Ho2CN2O2 (No. 164) | r²SCAN | largest spin moment on one atom: 3.927 μB
lanthanum molybdenum oxide (La2Mo2O7) (No. 141) | HISS | largest spin moment on one atom: 1.371 μB
Ti2AgAl3 (R-3m) | MS-PBEl (remark: doubtful) | largest spin moment on one atom: 0.641 μB
VAlGa2Mg2S6Se2 (No. 8) | MVS | largest spin moment on one atom: 1.760 μB | median energy of the optical transitions: 6.659 eV
NiTeO4 (No. 74), (110) surface, 6.4 Å thin film | r²SCAN (remark: not the ground state) | largest spin moment on one atom: 0.887 μB
MgCd2CuO4 (Cmmm) | PBEsol+SOC | largest spin moment on one atom: 0.534 μB | largest orbital moment on one atom, in size: 0.030 μB
trirutile VTa2O6 | GGA-PBEsol (remark: not the ground state; doubtful: the moment doesn't fit the electron count, so bands are partly filled on this k-mesh) | largest spin moment on one atom: 2.186 μB
Ba3IrO7 (P4/mbm), (100) surface, 7.8 Å film | HSE | largest spin moment on one atom: 0.471 μB
tavorite FeLiSO4F | GGA-PBEsol | largest spin moment on one atom: 3.439 μB
RuIr2Co9 (P-6m2) | HSE12s | largest spin moment on one atom: 2.378 μB
strontium iron aluminum oxide (Sr2FeAlO6) (No. 123) | r2SCAN+rVV10 | largest spin moment on one atom: 2.870 μB
PuOF (P4/nmm), (100) surface, 7.8 Å film | r2SCAN+SOC | largest spin moment on one atom: 4.880 μB | largest orbital moment on one atom, in size: 1.413 μB
BaMnP2Se8 (P-3), (10-10) surface, 15.8 Å film | r²SCAN | largest spin moment on one atom: 3.501 μB
NpOI (No. 129) | rVV10+SOC | largest spin moment on one atom: 3.602 μB | largest orbital moment on one atom, in size: 2.896 μB
calcium iodide (CaI2) (No. 166), Se at the I position, 1/24 substitution | rVV10 (remark: doubtful: differences from other cells or methods may come from unequal k-meshes, smearings or other settings) | largest spin moment on one atom: 0.557 μB
NpO2F2 (R-3m) | mBEEF | largest spin moment on one atom: 1.082 μB
hafnium vanadium selenide (Hf3V2Se10) (No. 2) | HSE | largest spin moment on one atom: 1.779 μB
rhombohedral BiFeO3 (R3c) | r²SCAN | largest spin moment on one atom: 3.881 μB [observed: ordered moment 4.11 μB (rhombohedrally distorted perovskite, single crystal, for Fe)]
MnAl intermetallic (No. 221) | optB86b-vdW (remark: doubtful: the result may owe much to the strain of another method's geometry) | largest spin moment on one atom: 1.998 μB [observed: MnAl (τ, P4/mmm): ordered moment 1.94 μB (for Mn)]
potassium copper vanadium sulfide (K2CuVS4) (No. 70), (100) surface, 6.7 Å thin film | r²SCAN | largest spin moment on one atom: 1.954 μB
Mn2Cu2Rb2TeS3 (No. 5) | GGA-PBEsol (remark: not the ground state) | largest spin moment on one atom: 4.052 μB | energy of mixing from RbCuMnTe2 and RbCuMnS2 in the I-4m2 structure: 18.35 meV/atom
zinc nitride (ZnN6) (No. 5), Mo at the Zn position, x_Mo = 12.5% | DD-r2SCANH (remark: doubtful: differences from other cells or methods may come from unequal k-meshes, smearings or other settings) | largest spin moment on one atom: 1.418 μB
MnGa2O4 (I-4) | LDA+U | largest spin moment on one atom: 4.614 μB [observed: MnGa2O4 (cubic, Fd-3m): ordered moment 3.6 μB (for Mn, 4.2 K)]
barium manganese fluoride (BaMnF4) (No. 36), (010) surface, 15.1 Å thin film | HSE (remark: not the ground state) | largest spin moment on one atom: 4.415 μB
molybdenum zinc indium fluoride (MoZnInF6) (No. 149) | HSE | largest spin moment on one atom: 2.008 μB
yttrium nickel germanide (Y2NiGe), thin (010)-oriented layer, ~8 Å thick, indexed on the ordered crystal's axes, outermost Ni replaced by Fe | HSE | largest spin moment on one atom: 2.790 μB
nickel tin oxide (NiSnO3) (No. 148), (10-11) surface, 8.6 Å thin film | SOGGA | largest spin moment on one atom: 1.549 μB
Cr2MnZnF8 (C2/m) | r²SCAN (remark: not the ground state) | largest spin moment on one atom: 4.388 μB
La4Ti3O12 (R-3), Mn substituting for Ti (site 2 of 2), 1 in 6 | HISS (remark: doubtful: differences from other cells or methods may come from unequal k-meshes, smearings or other settings) | largest spin moment on one atom: 2.757 μB
barium nickel fluoride (Ba2NiF6), thin (0001)-oriented layer, ~9 Å thick, indexed on the ordered crystal's axes, outermost Ba replaced by Ca | HISS | largest spin moment on one atom: 1.785 μB
Mn2Sb2O7 (No. 227) | r²SCAN (remark: not the ground state) | largest spin moment on one atom: 4.469 μB
UOSe (P4/nmm) | MS-B86bl | largest spin moment on one atom: 2.043 μB [observed: ordered moment 2.2 μB (for U, 4.2 K)]